First-principles data

CoPb2 (space group Fddd, #70), lattice parameters set to CoIn2 values; DFT (r2SCAN); density of states within about 0.4 eV of the Fermi energy: 0.630 states/eV per atom
AuCu4Ni2 (space group P-1, #2); SCAN+rVV10; density of states within about 0.2 eV of the Fermi energy: 0.514 states/eV per atom
CaZrO3 (space group Amm2); M05-2X; calculated bandgap: 8.2 eV
LiOsCl6 (space group R-3); LC-ωPBE; magnetic moment per atom: 0.4 μ_B/atom
Ti3Al (space group P63/mmc), +5.4% shear strain between [1-100] and [0001]; DFT (r2SCAN); energy difference ΔE with respect to the unstrained lattice: 10.25 meV per atom; shear stress: 3.663 GPa
LaCrCl2F4 (space group I4/mmm), spins ferromagnetic; r2SCAN-L; maximum atom-resolved spin moment: 2.773 μ_B
Hg3HfSe2Br6 (space group P21/c, #14); PET-OMat-S (machine-learned potential); formation energy: -0.9 eV per atom
PtNi2CuRu4 (space group P4mm, #99); DFT-PBEsol; bulk modulus B: 280 GPa
seifertite (SiO2); evGW@r2SCAN; calculated smallest direct gap: 9.712 eV [experiment: SiO2 (P42/mnm): optical gap = 8.75 eV (single crystal, 290 K, optical absorption threshold)]
In6MoO12 (space group R-3, #148); DFT-PBEsol; bulk modulus B: 162 GPa
Sn2S3 (space group R-3m, #166); MS-B86bl (remark: doubtful: the gap is so narrow that the bands may be crossed or inverted); calculated bandgap: 0.1 eV [experiment: Sn2S3 (Pnma): band gap = 1.15 eV (powder, optical measurement)]
Sn6P3Se4S2 (space group C2/m, #12); PET-OMat-S (machine-learned potential) (remark: doubtful: it includes the strain energy of another functional's geometry); formation energy: -0.2 eV per atom